First-principles data

Compound, Symmetry, System, Theory, Remark, Work function [eV], observed
PtNiCuAl2, "P3m1, trigonal", "(11-20) face, film thickness 8.1 Å", revPBE, -, 4.5, -
Li2GaPTe, "P4/mmm, tetragonal", "(110) face, film thickness 5.0 Å", GGA-PBE, -, 4.9, -
PtAu, "P4/mmm, tetragonal", "(101) face, film thickness 3.7 Å", GGA-PBE, -, 5.0, -
fcc Ru, -, "(001) face, film thickness 21.0 Å", GGA-PBE, -, 4.9, "Ru (P63/mmc): work function 5.52 eV ((001) face, macroscopic work function)"
Co5Pt, P2/m, "(001) surface, 18.4 Å film", GGA-PBEsol, -, 5.2, -
NbSe2, "P63/mmc, hexagonal", "ultrathin sheet, thickness 1 layer", PBE+D3(BJ), -, 5.5, NbSe2 (P63/mmc): work function 5.9 eV
Ni2GeSi, "Pmn21, orthorhombic", "(010) face, film thickness 10.7 Å", GGA-PBE, -, 4.6, -
body-centered cubic Mo, -, "(110) face, film thickness 6.7 Å", GGA-PBEsol, -, 4.8, work function 4.95 eV ((110) face)
NbBiCl, "P3m1, trigonal", "ultrathin sheet, 3-layer stack", r²SCAN, doubtful, 3.9, -
TaRe, "Cmmm, orthorhombic", "(100) face, film thickness 11.0 Å", GGA-PBE, -, 4.0, -
SiC, "P63/mmc, hexagonal", "(10-10) face, film thickness 12.4 Å", LDA, -, 6.1, "SiC (6H, P63mc): work function 4.7 eV (300 K, n-type)"
orthorhombic MoGe2, -, "(100) face, film thickness 6.3 Å", GGA-PBEsol, -, 4.8, -